First-principles data

formula  space group  case  method  remark  result  observed
MoSi2-type Ti2Pd  I4/mmm  -4.5% biaxial strain in the (100) plane  DFT-r2SCAN  without LO-TO splitting  top zone-centre optical mode 327 cm⁻¹  -
barium iridium oxide (BaIr<sub>2</sub>O<sub>6</sub>)  P-31m  -  rSCAN  -  computed electronic band gap 0.00 eV  -
Al<sub>4</sub>Ga<sub>2</sub>SbAs<sub>5</sub>  R3  -  MACE-MPA-0 (machine-learned potential)  -  S-wave velocity of the polycrystalline material 2.750 km/s; Debye temperature Θ<sub>D</sub> from the average sound velocity 314.8 K  -
PtPd<sub>3</sub> intermetallic  Cmmm  -  HISS  doubtful: it includes the strain energy of another functional's geometry  ΔE (vs. Pm-3m phase) 1.38 meV per atom  -
yttrium silver sulfide (YAgS<sub>2</sub>)  P2/m  -  TASK  doubtful  electron effective mass 0.82 mₑ  -
ordered Hg<sub>0.75</sub>Cd<sub>0.25</sub>Se<sub>0.5</sub>Te<sub>0.5</sub>  R3m  -  DFT-HSE06  -  computed electronic band gap 0.00 eV  -
ZrAuGa intermetallic  F-43m  -  DFT (LDA)  -  electron effective mass 0.37 mₑ  -
Ta2NbSi6  C222  -  PBEsol+DMFT  -  largest screened d-shell local moment in the paramagnetic phase 0.067 Bohr magnetons; largest instantaneous d-electron local moment 1.708 Bohr magnetons; mass enhancement m*/m 1.020  -
Au2CuPd2Sn  R3m  -  DFT-PBEsol  -  mass per unit volume 12.89 g/cc; nearest-neighbor distance averaged over all atoms 2.584 Å; a-axis length 4.328 Å; cell length c 18.80 Å; mean distance between the Pd site and its first-shell neighbors 2.756 Å  -
SrPdAl<sub>3</sub> intermetallic  I4mm  under +1.12% shear between [001] and [110]  HISS  -  lowest Γ-point phonon frequency excluding acoustic modes (imaginary reported as negative) 107.4 cm⁻¹  -
rutile SnO2  P42/mnm  -0.8% uniaxial strain along [110]  AM05  -  atomic volume 12.2 Å³ per atom  unstrained SnO2 (P42/mnm): volume = 11.91 Å³/atom (diffraction)
ZnSiSb2  Pna21  -  AM05  -  harmonic mean of the directional hole effective masses 0.108 mₑ  -
Mg<sub>8</sub>Ir<sub>2</sub>MnCu intermetallic  P422  -  SevenNet-0 (machine-learned potential)  not the ground state  arithmetic mean of the Voigt and Reuss shear moduli 9.24 GPa; Young's modulus (Voigt–Reuss–Hill average) 26.15 GPa; max. Γ phonon freq. (computed cell) 261.3 cm⁻¹; formation energy referenced to the I422 phases of Mg<sub>4</sub>IrCu and Mg<sub>4</sub>IrMn -9.879 meV per atom; Hill-averaged Poisson ratio 0.416  -
Sc3GeO  Pm-3m  -  vdW-DF3-opt2  without LO-TO splitting  top zone-centre optical mode 528 cm⁻¹  -
Ti<sub>4</sub>NbCo<sub>5</sub> intermetallic  P4/mmm  at a pressure of 3 GPa  DFT-r2SCAN  -  a-axis length 2.988 Å; cell length c 14.96 Å; mass per unit volume 7.195 g/cc; nearest-neighbor distance averaged over all atoms 2.572 Å; min. Co–1NN distance 2.546 Å; maximum distance from Co to its first-shell neighbors 2.988 Å  -
K2ThI2Br4  C2/m  -  PET-OMat-S+D3(BJ) (machine-learned potential)  doubtful: the cell and its end members may not have kept one structure  formation energy referenced to the P-31m phases of K<sub>2</sub>ThI<sub>6</sub> and K<sub>2</sub>ThBr<sub>6</sub> 0.195 meV per atom  -